Q: What does PET-OMAD-S (machine-learned potential) give for Sc2O2Te in I4/mmm (+2% uniaxial strain along [001])?
A: The volume per atom is 16 Å3/atom.

Q: What does MEAM (force field) give for FePt in Pm-3m (remark: not the ground state)?
A: The volume per atom is 13 Å3/atom.
In the lab, FePt (P4/mmm) shows a volume of 13.80 Å³/atom (diffraction).

Task: estimate the RPBE result for fcc copper.
Answer: volume per atom 12 Å3/atom
When it is measured, the volume is 11.81 Å³/atom (diffraction).

Task: estimate the r²SCAN result for monoclinic Cu₆Sn₅ (biaxially strained by +3% in the (001) plane).
Answer: volume per atom 18 Å3/atom
Measurements on unstrained Cu6Sn5 (C2/c) find a volume of 17.78 Å³/atom (diffraction).

Task: estimate the GGA-PBE result for MgMnGa₂As₂ in Pnma, #62.
Answer: volume per atom 18 Å3/atom

Task: estimate the SevenNet-0 (machine-learned potential) result for Sr₂HfTaO₆ in P4/mmm, #123.
Answer: volume per atom 14 Å3/atom

Q: What does MACE-MPA-0 (machine-learned potential) give for TiGaO₃ in R3c, #161?
A: The volume per atom is 11 Å3/atom.

Q: What does MACE-MPA-0 (machine-learned potential) give for beta-Li3PO4 in Pmn21?
A: The volume per atom is 10 Å3/atom.
Experimentally, it has a volume of 9.72 Å³/atom (diffraction).

Q: What does PBE+D3 give for LuGaPAs in Pmm2, #25?
A: The volume per atom is 26 Å3/atom.

Q: What does GGA-PBE give for hexagonal Mn₅Si₃ in P6₃/mcm, #193?
A: The volume per atom is 12 Å3/atom.
Experiment gives Mn5Si3 (P63/mcm) a volume of 12.38 Å³/atom (diffraction).

Q: What does GGA-PBEsol give for OsSnTe in Pmn2₁, #31?
A: The volume per atom is 22 Å3/atom.

Q: What does rigid-ion Morse (force field) give for Zn₂SnGeO₆ in R3, #146?
A: The volume per atom is 10 Å3/atom.